compound & symmetry & system & method & remark & result & experimental value \\
\hline
HfTi$_{2}$NbSi$_{4}$ & Pmmm, No. 47 & - & DFT (r2SCAN) & - & electronic DOS in a window of about ±0.2 eV centered on the Fermi energy 0.539 states/eV per atom & - \\
Li2ScTa & Pmm2 & - & DFT (r2SCAN) & doubtful: the average over energy may be far from the value at the Fermi level itself, and can even change the other way & electronic DOS in a window of about ±0.2 eV centered on the Fermi energy 0.695 states/eV per atom & - \\
hafnium silicon telluride & P4/nmm, No. 129 & ε_[110] = +3%, uniaxial & DFT (r2SCAN) & doubtful & electronic DOS in a window of about ±0.2 eV centered on the Fermi energy 0.101 states/eV per atom & - \\
PbFe$_{2}$SnO$_{6}$ & P4/mmm, No. 123 & - & DFT (PBE) & - & electronic DOS in a window of about ±0.2 eV centered on the Fermi energy 0.396 states/eV per atom; electron spin polarization in an energy window around E$_{F}$ -0.06 %; highest spin moment of any atom 2.832 μB & - \\
LiAuSn2 & P-3m1 & -0.5% uniaxial strain along [0001] & DFT (r2SCAN) & - & electronic DOS in a window of about ±0.2 eV centered on the Fermi energy 0.334 states/eV per atom; mean Fermi speed 10.11 10⁵ m/s & - \\
W$_{2}$Mo$_{3}$ & Fmmm, No. 69 & - & DFT (PBE) & - & electronic DOS in a window of about ±0.2 eV centered on the Fermi energy 0.550 states/eV per atom & - \\
Si2CGe & Cm & -1.5% biaxial strain in the (001) plane & DFT (r2SCAN) & - & electronic DOS in a window of about ±0.2 eV centered on the Fermi energy 0.313 states/eV per atom & - \\
TiReSi & P$\bar{6}$2m, No. 189 & ε_[0001] = +1%, uniaxial & DFT (LDA) & - & electronic DOS in a window of about ±0.2 eV centered on the Fermi energy 0.257 states/eV per atom & - \\
Ni$_{2}$CuInBi & P3m1, No. 156 & - & DFT (PBE) & - & electronic DOS in a window of about ±0.2 eV centered on the Fermi energy 0.368 states/eV per atom & - \\
Mn$_{4}$GaAlB$_{4}$ & C2/m, No. 12 & - & DFT (PBEsol) & - & electronic DOS in a window of about ±0.2 eV centered on the Fermi energy 0.580 states/eV per atom; electron spin polarization in an energy window around E$_{F}$ 35.02 %; highest spin moment of any atom 0.449 μB & - \\
MnFe$_{2}$Ni$_{3}$ & P4/mmm, No. 123 & biaxial ε$_{∥}$ = -1%, (001) plane & DFT (PBE) & - & electronic DOS in a window of about ±0.2 eV centered on the Fermi energy 1.021 states/eV per atom; electron spin polarization in an energy window around E$_{F}$ 18.12 %; highest spin moment of any atom 2.620 μB; E(ε) − E(0) 1.671 meV per atom; average in-plane normal stress (+ tensile, − compressive) -2.410 GPa & - \\
Ag3In2Sn & P4/mmm & - & DFT (PBEsol) & - & electronic DOS in a window of about ±0.2 eV centered on the Fermi energy 0.380 states/eV per atom & - \\
W$_{2}$MoSi$_{6}$ & C2/m, No. 12 & - & DFT (LDA) & doubtful: the average over energy may be far from the value at the Fermi level itself, and can even change the other way & electronic DOS in a window of about ±0.2 eV centered on the Fermi energy 0.087 states/eV per atom & - \\
nickel & - & - & DFT (r2SCAN) & - & electronic DOS in a window of about ±0.2 eV centered on the Fermi energy 1.273 states/eV per atom; mean Fermi speed 3.438 10⁵ m/s; electron spin polarization in an energy window around E$_{F}$ -77.55 %; highest spin moment of any atom 0.738 μB & ordered moment = 0.62 μB (for Ni, neutron scattering) \\
LiWO$_{3}$ & Pm$\bar{3}$m, No. 221 & - & optB86b-vdW & - & electronic DOS in a window of about ±0.2 eV centered on the Fermi energy 0.204 states/eV per atom & - \\
AgCu$_{2}$Al$_{3}$ & Fmm2, No. 42 & biaxial ε$_{∥}$ = +1.6%, (001) plane & DFT (PBEsol) & - & electronic DOS in a window of about ±0.2 eV centered on the Fermi energy 0.306 states/eV per atom; E(ε) − E(0) 3.605 meV per atom; average in-plane normal stress (+ tensile, − compressive) 2.384 GPa & - \\